DFT results

We ran PBEsol on Al2B2NAs3 in Amm2 and found that its near-Fermi-level density of states (DOS, window half-width ≈ 0.2 eV) is 0.186 states/eV per atom.
When Co<sub>4</sub>LiIn<sub>3</sub> in #123 is calculated with PBEsol, the transverse acoustic velocity v<sub>T</sub> in polycrystalline form is 2.134 km/s and the Debye temperature (elastic) is 298.7 K.
We ran PBEsol on CsAlAsH in #156 (+1.6% biaxial strain in the (0001) plane) and found that its atomic volume is 24.5 A^3/atom.
When TaTiPtAl3 in P-3m1 (P-3m1 order with 62% unlike pairs) is calculated with r2SCAN, the formation energy per atom is -0.72 eV atom⁻¹.
We ran HSE06 on Pb<sub>2</sub>Bi<sub>2</sub>S<sub>5</sub> in #156 (P3m1 order with 21% unlike pairs) (remark: doubtful: it includes the strain energy of another functional's geometry) and found that its formation energy per atom is -0.32 eV atom⁻¹.
When Pb<sub>2</sub>CdSnTe<sub>4</sub> in #160 is calculated with PET-MAD-S 1.6 (machine-learned potential), the bulk modulus is 40 GPa.
We ran HSE06 on TaMn<sub>4</sub>Au in #216 (remark: doubtful) and found that its softest optical mode frequency at q = 0 (negative if unstable) is -54.21 1/cm.
We ran SG4 on MgZrBi in #129 and found that its atomic volume is 23.8 A^3/atom.
When C<sub>4</sub>H<sub>12</sub>Br<sub>6</sub>O<sub>4</sub>Ta<sub>2</sub> in #2 is calculated with r2SCAN+D3(BJ)-ATM, the formation energy per atom is -0.89 eV atom⁻¹.
We ran MACE-MPA-0 (machine-learned potential) on TlSe-type InGaTe2 in I4/mcm (-1% biaxial strain in the (100) plane) and found that its strain energy per atom is 0.998 meV/atom and its direction-averaged in-plane stress σ<sub>ip</sub> (positive for tension) is -0.515 GPa.
We ran r2SCAN on HfGeSi4N8 in Pm and found that its mass density is 4.815 g/cm^3, its mean nearest-neighbor separation is 1.759 Å, its unit-cell edge length a is 7.886 Å, its lattice parameter b is 3.010 Å, its unit-cell parameter c is 7.932 Å and its interaxial angle β in the conventional cell is 119.4 °.
When CoPb in #12 (on the lattice of CoSn) is calculated with PBEsol, the theoretical band gap is 0.00 eV.
When La<sub>2</sub>CuAu<sub>3</sub>Sn<sub>4</sub> in #115 is calculated with MACE-MPA-0 (machine-learned potential) (remark: without LO-TO splitting), the highest optical phonon frequency at Γ is 178 1/cm.
We ran LDA on GeSi<sub>5</sub> in #164 (+1% uniaxial strain along [0001]) (remark: doubtful: the gap is so narrow that the bands may be inverted) and found that its directionally averaged hole effective mass (harmonic mean) is 0.179 m_e.
When chalcopyrite MgSiAs2 in I-42d (-3% biaxial strain in the (100) plane) is calculated with SCAN, the median optical transition energy is 4.604 eV, the strain energy per atom is 13.99 meV/atom and the direction-averaged in-plane stress σ<sub>ip</sub> (positive for tension) is -3.279 GPa.
We ran LDA on HfPtCuIn in #93 and found that its near-Fermi-level density of states (DOS, window half-width ≈ 0.4 eV) is 0.503 states/eV per atom.
When Mg<sub>2</sub>Ta<sub>2</sub>O<sub>7</sub> in #12 (-1% uniaxial strain along [100]) is calculated with HSE06+BSE, the binding energy E<sub>b</sub> of the lowest-energy direct exciton is 1.159 eV, the lowest optically allowed excitonic transition energy is 4.402 eV, the onset of the high-absorption region (α ≥ 10/μm) is 4.528 eV, the reflectance at 589 nm is 10.79 % and the optical constant n at 589 nm is 1.978.
We ran EAM (force field) on ordered TaW<sub>4.5</sub>Mo<sub>0.5</sub> in #164 (-1.6% biaxial strain in the (11-20) plane) and found that its atomic volume is 15.8 A^3/atom.
When Pt5PdS12 in C2/m (+1.6% uniaxial strain along [100]) is calculated with optB88-vdW, the theoretical band gap is 0.58 eV.
When Ba<sub>6</sub>Mo<sub>2</sub>N<sub>6</sub>O in #148 is calculated with r2SCAN, the bulk modulus is 54 GPa.
We ran LAK on VMnFe in P4/nmm (remark: doubtful) and found that its near-Fermi-level density of states (DOS, window half-width ≈ 0.2 eV) is 0.444 states/eV per atom, its degree of spin polarisation around E<sub>F</sub> is 15.10 % and its maximum spin magnetic moment on a single atom is 3.831 μB.
When beta-TeO<sub>2</sub> (-3% biaxial strain in the (001) plane) is calculated with AK13, the directionally averaged hole effective mass (harmonic mean) is 0.993 m_e.
When ZnTiF<sub>6</sub> in #225 (at 16 GPa) is calculated with HSE06, the unit-cell edge length a is 7.474 Å, the mass density is 3.616 g/cm^3, the mean nearest-neighbor separation is 1.830 Å, the minimum distance from Zn to its nearest neighbors is 1.920 Å, the longest center-to-vertex distance in the Zn coordination polyhedron is 1.920 Å and the dilatation ΔV/V is -11.90 %.
When Zr3GaC in Cmcm is calculated with PBEsol, the atomic volume is 17.3 A^3/atom.
We ran r2SCAN+D3(BJ) on Nb<sub>2</sub>CS<sub>2</sub> in #166 (-1.6% uniaxial strain along [11-20]) and found that its atomic volume is 15.6 A^3/atom. Experiment gives unstrained Nb2CS2 (R-3m) a volume of 15.76 Å³/atom (diffraction).
When Ti<sub>2</sub>CoNi in #139 is calculated with PBEsol, the mass density is 6.875 g/cm^3, the mean nearest-neighbor separation is 2.490 Å, the unit-cell edge length a is 3.692 Å, the unit-cell parameter c is 15.13 Å and the average nearest-neighbor distance at the 4-coordinate Ni site is 2.563 Å.
When In2Ga3As2Bi3 in Imm2 is calculated with SevenNet-0 (machine-learned potential), the formation energy per atom is -0.08 eV atom⁻¹.
When HfTa<sub>2</sub>VC<sub>3</sub> in #160 is calculated with r2SCAN, the unit-cell edge length a is 3.130 Å, the unit-cell parameter c is 30.03 Å, the mass density is 12.27 g/cm^3 and the mean nearest-neighbor separation is 2.171 Å.
We ran SevenNet-0 (machine-learned potential) on BaSrAu<sub>3</sub>Ge<sub>4</sub>As in #25 and found that its softest optical mode frequency at q = 0 (negative if unstable) is 16.72 1/cm.
We ran r2SCAN+D3(BJ) on SnSTe in #156 and found that its mass density is 5.600 g/cm^3, its mean nearest-neighbor separation is 2.729 Å, its unit-cell edge length a is 3.881 Å and its average nearest-neighbor distance at the 3-coordinate Sn site is 2.646 Å.
We ran PET-MAD-S 1.6 (machine-learned potential) on Cd<sub>3</sub>Zn<sub>3</sub>S<sub>2</sub>Se<sub>4</sub> in #156 (remark: without LO-TO splitting) and found that its highest optical phonon frequency at Γ is 320 1/cm.
When cubic perovskite PbSnO<sub>3</sub> in #221 is calculated with evGW0@r2SCAN, the onset of the high-absorption region (α ≥ 10/μm) is 4.770 eV, the reflectance at 589 nm is 15.20 %, the optical constant n at 589 nm is 2.278, the extinction coefficient k at 589 nm is 0.000, the optical constant n at 193 nm is 2.098 and the extinction coefficient k at 193 nm is 1.609.